Computed values

formula  space group  case  measured  functional  remark  result
Al<sub>6</sub>Pt<sub>2</sub>NiRu<sub>3</sub>  Cmmm, #65  -  -  DFT (r2SCAN)  -  D(E) averaged from about 0.4 eV below to about 0.4 eV above E<sub>F</sub> 0.265 states/eV per atom
TiNbN<sub>2</sub>  C2, #5  -  -  DFT-PBEsol  -  D(E) averaged from about 0.4 eV below to about 0.4 eV above E<sub>F</sub> 0.426 states/eV per atom
Mn<sub>2</sub>CsP<sub>2</sub>  I4/mmm, #139  in the ferromagnetic phase  Mn2CsP2 (I4/mmm): ordered moment = 2.94 μB (for Mn, at 3.5 K, by neutron diffraction, on a powder)  DFT-PBEsol  -  D(E) averaged from about 0.4 eV below to about 0.4 eV above E<sub>F</sub> 0.678 states/eV per atom; spin polarisation of the electronic states near the Fermi level -60.11 %; max. atomic spin moment m<sub>s</sub> 1.792 μB
Ni<sub>3</sub>CoSi<sub>8</sub>  Cmmm, #65  -  -  DFT-PBE  -  D(E) averaged from about 0.4 eV below to about 0.4 eV above E<sub>F</sub> 0.196 states/eV per atom
MoW<sub>2</sub>TaS<sub>8</sub>  Pmm2, #25  uniaxial strain ∥ [100]: -3%  -  GFN1-xTB (tight binding)  -  D(E) averaged from about 0.4 eV below to about 0.4 eV above E<sub>F</sub> 0.360 states/eV per atom; elastic strain energy 9.271 meV per atom; stress along the uniaxial loading direction (positive for tension) -6.146 GPa
Nb3AsP2  Cm  +2% biaxial strain in the (010) plane, other dimensions held  -  DFT-PBEsol  doubtful: the average over energy may be far from the value at the Fermi level itself, and can even change the other way  D(E) averaged from about 0.4 eV below to about 0.4 eV above E<sub>F</sub> 0.308 states/eV per atom
ordered TiGe<sub>0.25</sub>Si<sub>1.75</sub>  C2, #5  uniaxial strain ∥ [010]: -2.4%  -  DFT-PBEsol  -  D(E) averaged from about 0.4 eV below to about 0.4 eV above E<sub>F</sub> 0.349 states/eV per atom; elastic strain energy 8.906 meV per atom; stress along the uniaxial loading direction (positive for tension) -8.654 GPa
Mn<sub>2</sub>Ti  P6<sub>3</sub>/mmc, #194  (0001) plane strained biaxially by -2.25%, remaining dimensions unchanged  -  DFT (r2SCAN)  -  D(E) averaged from about 0.4 eV below to about 0.4 eV above E<sub>F</sub> 1.158 states/eV per atom; elastic strain energy 22.63 meV per atom; mean in-plane stress (negative in compression) -13.37 GPa